| Formula | Symmetry | lab value | Functional | Remark | Result |
|---|---|---|---|---|---|
| Al2Si2O7 | P-31m | Al2Si2O7 (metakaolinite): density = 2.6 g/cm³ (298 K) | DFT-HSE06 | - | calculated least direct gap 7.79 eV; density 3.01 g/cm³; energy above competing phases 25 meV/atom |
| NaYMo2O8 | I-4 | - | DFT-HSE06 | - | net moment 0.00 μB/atom |
| CsNaCuI₃ | Cmcm | - | r2SCAN, of the electrons alone | - | birefringence 0.065; refractive index 1.907 |
| ReOBr₂ | C2/m | - | DFT-r2SCAN | - | width of the clear window above the lowest plasmon 0.00 eV; width of the hyperbolic range of photon energy 1.92 eV; chroma C* 3; lightness L* 74; redness a* -2; yellowness b* 1 |
| Li2BeSiO4 | Pc | density = 2.69 g/cm³ (liberite) | DFT-r2SCAN | - | density 2.72 g/cm³; energy above competing phases -36 meV/atom; cohesive energy 5.70 eV/atom |
| SrPbO2 | C2/c | - | DFT-r2SCAN | - | static permittivity 36.4 |
| NaGaI3Br | P21/c | - | r2SCAN+rVV10 | - | net moment 0.00 μB/atom |
| Ba₂ZrN₂Cl₂ | I4/mmm | - | r2SCAN+rVV10 | - | net moment 0.00 μB/atom |
| BaTe₂I | Cmcm | - | a learned potential, on a structure that the potential relaxed and DFT didn't | - | volume by a learned potential, on a structure that it relaxed and DFT didn't 35.70 Å³ per atom; formation energy by a learned potential, on a structure that it relaxed and DFT didn't -1.279 eV per atom; energy above rivals by a learned potential, on a structure that it relaxed and DFT didn't 51 meV per atom |
| Li₂BeF₄ | R3̄ | - | r2SCAN+rVV10 | - | density 2.22 g/cm³; energy above competing phases 9 meV/atom; cohesive energy 4.87 eV/atom |
| CsSeCN | Pnma | highest zone-centre phonon = 2057 cm⁻¹ (powder, Raman) | r2SCAN+rVV10 | without LO-TO splitting | top optical phonon 2092 cm-1 |
| Cs₃MgGa₈ | I4̄m2 | - | DFT-PBEsol | - | net moment 0.00 μB/atom |
| Ba₂Si₂TeO₈ | P4bm | - | DFT-r2SCAN | - | density 4.63 g/cm³; energy above competing phases 45 meV/atom; cohesive energy 5.67 eV/atom |
| Lu₂ZrH₂O₄ | I4/mmm | - | DFT-r2SCAN | without LO-TO splitting | top optical phonon 1135 cm-1 |
| SrCaGaSbO6 | R3 | - | DFT-r2SCAN | - | net moment 0.00 μB/atom |
| LiTmCuF₆ | P312 | - | DFT-r2SCAN | 4f moments left out; the magnetic order is undecided | largest atomic moment 0.79 μB; magnetisation 0.11 T; lead of parallel spins over the best other order 0.0 meV per magnetic atom |
| PON | P6̄2c | - | DFT-PBEsol | - | density 2.29 g/cm³ |
| Cs₃Sb₂I₉ | P3̄m1 | - | r2SCAN+rVV10 | - | density 4.70 g/cm³; energy above competing phases -46 meV/atom; cohesive energy 2.53 eV/atom |
| Sr₄As₂O | I4/mmm | - | r2SCAN+rVV10 | - | energy of formation -1.88 eV/atom |
| Al(N₃)Cl₂ | P1̄ | - | r2SCAN+rVV10 | - | calculated least direct gap 4.72 eV |
| CsRh₂As₂ | I4/mmm | - | r2SCAN+rVV10 | - | net moment 0.00 μB/atom |
| NaBeH3 | Immm | - | DFT-HSE06 | - | energy of formation -0.19 eV/atom |
| ThB2 | P6/mmm | - | DFT-r2SCAN | - | width of the hyperbolic range of photon energy 0.00 eV; chroma C* 7; lightness L* 79; redness a* 1; yellowness b* -7; least plasma energy over polarisations 4.33 eV |
| Hg₅As₂I₄ | I4̄ | - | r2SCAN+rVV10 | - | mean electron mass 0.14 m_e |